Simulation summary

* C2H5F6N2Sb [P21/c]: r2SCAN+rVV10 volume 10.6 Å³ per atom; vs measured: volume 11.39 Å³/atom (143 K, diffraction)
* HfCoZnAl [F-43m]: DFT (r2SCAN) states at Fermi level with spin-orbit coupling 0.18 per eV per atom, cohesive energy with spin-orbit coupling 4.27 eV/atom
* Al4NiLa [Cmcm]: DFT (r2SCAN) volume 18.4 Å³ per atom
* MgSnGeO5 [C2/c]: DFT (r2SCAN) formation energy -2.06 eV per atom